Calculated properties

- trigonal Hf2TaC2N [P3m1, no. 156]: MACE-MPA-0 (machine-learned potential) E_f -1.2 eV/atom
- monoclinic Y3Sc2InN6 [C2, no. 5], yttrium-site strontium (site 1 of 3), on 1 of 9 sublattice sites: BEEF-vdW ΔE_sub 3.7 eV
- (110) cubic ZrAu2Al surface [Fm-3m, no. 225], 7.0 Å thick layer: DFT-HSE06 work function Φ 4.3 eV
- tetragonal GdCo2Ge2 [I4/mmm, no. 139], neutral cobalt-site vacancy, 30-atom supercell, referenced to the pure elements: DFT-r2SCAN (remark: doubtful) formation energy E_f 0.6 eV
- B19 VPt [Pmma, no. 51]: DFT-HSE06 density of states within about 0.4 eV of the Fermi energy 0.769 states/eV per atom
- hexagonal TiTaAlC [P-6m2, no. 187], neutral tantalum on the aluminum site (next to 6 Al and 6 Ta), 32-atom supercell, referenced to the pure elements: SG4 (remark: doubtful: it includes the strain energy of another functional's geometry) formation energy E_f 1.5 eV
- (010) monoclinic ordered AlAs0.4Sb0.6 surface [Cm, no. 8], 8.4 Å thick layer: rev-vdW-DF2 electron affinity χ 4.3 eV
- (11-20) rhombohedral ordered In0.6Ga0.4As0.4Sb0.6 surface [R3m, no. 160], 4.4 Å thick layer: SOGGA ionization energy 4.9 eV
- HfRuPdGa [I-4m2], (100) surface, 8.4 Å film: optB88-vdW (remark: doubtful: it includes the strain energy of another functional's geometry) surface energy per unit area 2.0 J m⁻²
- Mg3V2O8 [R-3m], (0001) surface, 9.1 Å film: DFT-PBEsol electron affinity χ 5.6 eV
- MnPt3Sb8 [R-3], (0001) surface, 3.7 Å film: PBEsol+DMFT (remark: not the ground state) maximum dynamically screened moment of a d shell in the paramagnetic state 3.372 μB, max. d-shell μ_inst 3.527 μB
- hexagonal Zr6IrSb2 [P-62m, no. 189], antimony-site arsenic, 25% As doping: HISS+SOC density of states within about 0.4 eV of the Fermi energy 0.502 states/eV per atom
- inverse perovskite Ba3PbO: MACE-MPA-0 (machine-learned potential) mean atomic volume 34 Å^3/atom; vs experiment: volume = 32.54 Å³/atom (diffraction)
- triclinic MoOI2Cl2 [P1, no. 1]: rev-vdW-DF2 calculated electronic band gap 0.0 eV
- FrNbF6 [R-3], (11-20) surface, 4.1 Å film: TM (remark: doubtful: it includes the strain energy of another functional's geometry) surface energy per unit area 0.1 J m⁻²
- Ni3Sb2As2 [P21/c], (010) surface, 15.9 Å film: DFT (LDA) work function Φ 4.9 eV
- Zr2ZnN [R-3m], (11-20) surface, 6.5 Å film: HISS+SOC calculated electronic band gap 0.0 eV
- tetragonal Ti4VPd3 [P4/mmm, no. 123], neutral palladium-site vacancy (site 2 of 2), 32-site supercell: DFT-PBEsol average outward movement of the atoms coordinating the defect site -0.033 Å, largest displacement magnitude among host-lattice atoms 0.120 Å
- tetragonal LaIrRhSnP [P4/nmm, no. 129]: r²SCAN+SOC density of states within about 0.2 eV of the Fermi energy 0.357 states/eV per atom
- TiRuRhZn, film with its surfaces parallel to the (110) planes, around 8 Å in thickness: mBEEF density of states within about 0.2 eV of the Fermi energy 0.567 states/eV per atom
- CsK2Cl3 [Immm]: vdW-DF-C09 (remark: doubtful) harmonic mean of the directional hole effective masses 1.549 m0
- orthorhombic Li2GeS3 (lithium metathiogermanate) [Imm2, no. 44]: DFT-HSE06 median energy of optical transitions 7.434 eV
- (11-20) rhombohedral LiVSe2 surface [R3m, no. 160], 13.4 Å thick layer: SCAN+rVV10 ionization energy 4.8 eV
- ZrNbGe2Sb2 [P4mm], neutral Zr-on-Ge antisite, 24-atom cell: OFR2 density of states within about 0.4 eV of the Fermi energy 0.393 states/eV per atom